We ran PBEsol on tetragonal BCo₂ [I4/mcm] and found that its density of states within about 0.2 eV of the Fermi level is 1.057 states/eV per atom, its spin polarisation near the Fermi level is -49.86 % and its largest spin moment on one atom is 0.963 μB. When it is measured, the ordered moment is 0.8 μB (tetragonal CuAl2-type, for Co).
We ran rVV10 on a 2D form of 3R-NbS₂ (2-layer) and found that its density of states within about 0.2 eV of the Fermi level is 0.977 states/eV per atom.